First-principles data

| crystal | symmetry | method | remark | result | experiment |
|---|---|---|---|---|---|
| OsO(PO4) | #15 | r2SCAN | - | largest atomic magnetic moment 0.99 Bohr magnetons; μ_0M_s 0.00 T; magnetic energy difference ΔE = E_other − EFM (lowest-energy other order) -210 meV per magnetic atom | - |
| Ca2MnIrO6 | #14 | r2SCAN | - | largest atomic magnetic moment 2.64 Bohr magnetons; μ_0M_s 0.21 T; modulus of the electron spin polarization P(EF) 100 % | - |
| beta-iron selenide | #129 | r2SCAN+rVV10 | - | largest atomic magnetic moment 3.05 Bohr magnetons; μ_0M_s 0.00 T; magnetic energy difference ΔE = E_other − EFM (lowest-energy other order) -355 meV per magnetic atom | - |
| Co2SnO5(OH) | Cm | PBE | - | largest atomic magnetic moment 0.37 Bohr magnetons; μ_0M_s 0.11 T; modulus of the electron spin polarization P(EF) 100 %; magnetic energy difference ΔE = E_other − EFM (lowest-energy other order) 1 meV per magnetic atom | - |
| Mg2Zr5Pt | #140 | r2SCAN | the magnetic order is undecided | largest atomic magnetic moment 0.46 Bohr magnetons; μ_0M_s 0.00 T; modulus of the electron spin polarization P(EF) 0.0 %; magnetic energy difference ΔE = E_other − EFM (lowest-energy other order) -1 meV per magnetic atom | - |
| Ba2MnV2O7 | #113 | r2SCAN | the magnetic order is undecided | largest atomic magnetic moment 3.91 Bohr magnetons; μ_0M_s 0.00 T; magnetic energy difference ΔE = E_other − EFM (lowest-energy other order) -13 meV per magnetic atom | - |
| Li2FeN2 | #72 | r2SCAN+rVV10 | - | largest atomic magnetic moment 2.29 Bohr magnetons; μ_0M_s 0.00 T; magnetic energy difference ΔE = E_other − EFM (lowest-energy other order) -234 meV per magnetic atom | - |
| Rh2NbGa | #225 | r2SCAN | - | largest atomic magnetic moment 0.39 Bohr magnetons; μ_0M_s 0.21 T; modulus of the electron spin polarization P(EF) 14 %; magnetic energy difference ΔE = E_other − EFM (lowest-energy other order) 6 meV per magnetic atom | - |
| Cr3GaN | #115 | r2SCAN | - | largest atomic magnetic moment 2.43 Bohr magnetons; μ_0M_s 0.00 T; modulus of the electron spin polarization P(EF) 0.0 %; magnetic energy difference ΔE = E_other − EFM (lowest-energy other order) -235.5 meV per magnetic atom | - |
| In3TiCl2F4 | #123 | r2SCAN+U | - | largest atomic magnetic moment 0.70 Bohr magnetons; μ_0M_s 0.00 T; magnetic energy difference ΔE = E_other − EFM (lowest-energy other order) -28 meV per magnetic atom | - |
| barium iron niobate | #65 | r2SCAN+U | - | largest atomic magnetic moment 3.92 Bohr magnetons; μ_0M_s 0.00 T; magnetic energy difference ΔE = E_other − EFM (lowest-energy other order) -167 meV per magnetic atom | - |
| BeNiMnO4 | P4122 | r2SCAN+U | the magnetic order is undecided | largest atomic magnetic moment 2.62 Bohr magnetons; μ_0M_s 0.00 T; magnetic energy difference ΔE = E_other − EFM (lowest-energy other order) -2 meV per magnetic atom | - |
| elpasolite Cs2NaCeF6 | - | r2SCAN+U | the magnetic order is undecided | largest atomic magnetic moment 0.93 Bohr magnetons; μ_0M_s 0.06 T; magnetic energy difference ΔE = E_other − EFM (lowest-energy other order) 0.0 meV per magnetic atom | - |
| MnCoRhIr | #123 | r2SCAN | - | largest atomic magnetic moment 3.53 Bohr magnetons; μ_0M_s 0.09 T; modulus of the electron spin polarization P(EF) 63 %; magnetic energy difference ΔE = E_other − EFM (lowest-energy other order) -125.9 meV per magnetic atom | - |
| CaCrO2 | P4/mmm | HSE06 | - | largest atomic magnetic moment 2.78 Bohr magnetons; μ_0M_s 0.00 T; magnetic energy difference ΔE = E_other − EFM (lowest-energy other order) -357 meV per magnetic atom | - |
| Ag3O2 | #71 | r2SCAN | - | largest atomic magnetic moment 0.23 Bohr magnetons; μ_0M_s 0.00 T; modulus of the electron spin polarization P(EF) 0.0 %; magnetic energy difference ΔE = E_other − EFM (lowest-energy other order) -2 meV per magnetic atom | - |
| Sr2CrOsO6 | #148 | r2SCAN | - | largest atomic magnetic moment 2.21 Bohr magnetons; μ_0M_s 0.00 T; magnetic energy difference ΔE = E_other − EFM (lowest-energy other order) -270 meV per magnetic atom | ordered moment = 2.03 μB (for Cr, give or take 0.3, at 2 K, by neutron diffraction, on a powder), saturation moment per atom = 0.022 μB (polycrystal, 4.5 K, vibrating-sample magnetometry up to 35 T) |
| GdNbN2 | #194 | PBE | - | largest atomic magnetic moment 6.76 Bohr magnetons; μ_0M_s 0.00 T; modulus of the electron spin polarization P(EF) 0.0 %; magnetic energy difference ΔE = E_other − EFM (lowest-energy other order) -4 meV per magnetic atom | - |
| K3CoAs2 | #12 | r2SCAN | - | largest atomic magnetic moment 2.12 Bohr magnetons; μ_0M_s 0.00 T; modulus of the electron spin polarization P(EF) 0.0 %; magnetic energy difference ΔE = E_other − EFM (lowest-energy other order) -56 meV per magnetic atom | - |
| Mn2Fe6S11 | C2 | r2SCAN | - | largest atomic magnetic moment 4.02 Bohr magnetons; μ_0M_s 0.00 T | - |
| NaBaW2O6 | #123 | r2SCAN | the magnetic order is undecided | largest atomic magnetic moment 0.14 Bohr magnetons; μ_0M_s 0.00 T; modulus of the electron spin polarization P(EF) 0.0 %; magnetic energy difference ΔE = E_other − EFM (lowest-energy other order) -1.5 meV per magnetic atom | - |
| CoFe3O6 | #8 | HSE06 | - | largest atomic magnetic moment 3.95 Bohr magnetons; μ_0M_s 0.11 T; magnetic energy difference ΔE = E_other − EFM (lowest-energy other order) -246 meV per magnetic atom | - |
| Na6CuPd2O6 | #71 | r2SCAN | the magnetic order is undecided | largest atomic magnetic moment 0.60 Bohr magnetons; μ_0M_s 0.06 T; magnetic energy difference ΔE = E_other − EFM (lowest-energy other order) 0.0 meV per magnetic atom | - |
| Ni2FeSe2 | C2 | r2SCAN | - | largest atomic magnetic moment 3.04 Bohr magnetons; μ_0M_s 0.00 T; modulus of the electron spin polarization P(EF) 0.0 %; magnetic energy difference ΔE = E_other − EFM (lowest-energy other order) -188.6 meV per magnetic atom | - |
| Co3(P2O7)2 | P21/c | r2SCAN+U | - | largest atomic magnetic moment 3.02 Bohr magnetons; μ_0M_s 0.00 T; magnetic energy difference ΔE = E_other − EFM (lowest-energy other order) -12 meV per magnetic atom | - |
| Ni2FeO6 | #162 | r2SCAN+U | - | largest atomic magnetic moment 1.91 Bohr magnetons; μ_0M_s 0.00 T; magnetic energy difference ΔE = E_other − EFM (lowest-energy other order) -2.2 meV per magnetic atom | - |
| PuF4 | Ccc2 | r2SCAN | - | largest atomic magnetic moment 3.57 Bohr magnetons; μ_0M_s 0.71 T; magnetic energy difference ΔE = E_other − EFM (lowest-energy other order) 3 meV per magnetic atom | - |
| Hf3CoN | Cmcm | r2SCAN+rVV10 | - | largest atomic magnetic moment 0.96 Bohr magnetons; μ_0M_s 0.11 T; modulus of the electron spin polarization P(EF) 6 %; magnetic energy difference ΔE = E_other − EFM (lowest-energy other order) 5 meV per magnetic atom | - |
| Nb4Co8Ga3Si | #221 | r2SCAN | - | largest atomic magnetic moment 1.25 Bohr magnetons; μ_0M_s 0.51 T; modulus of the electron spin polarization P(EF) 100 %; magnetic energy difference ΔE = E_other − EFM (lowest-energy other order) 160 meV per magnetic atom | - |
| K3NiMn2O6 | C2/m | r2SCAN+U+rVV10 | - | largest atomic magnetic moment 3.32 Bohr magnetons; μ_0M_s 0.00 T; magnetic energy difference ΔE = E_other − EFM (lowest-energy other order) -25 meV per magnetic atom | - |
| Cs2MnCl5 | #123 | r2SCAN+U | - | largest atomic magnetic moment 3.78 Bohr magnetons; μ_0M_s 0.00 T; magnetic energy difference ΔE = E_other − EFM (lowest-energy other order) -43 meV per magnetic atom | - |
| MnTaO3F | Pc | r2SCAN+U | - | largest atomic magnetic moment 4.12 Bohr magnetons; magnetic energy difference ΔE = E_other − EFM (lowest-energy other order) -12 meV per magnetic atom | - |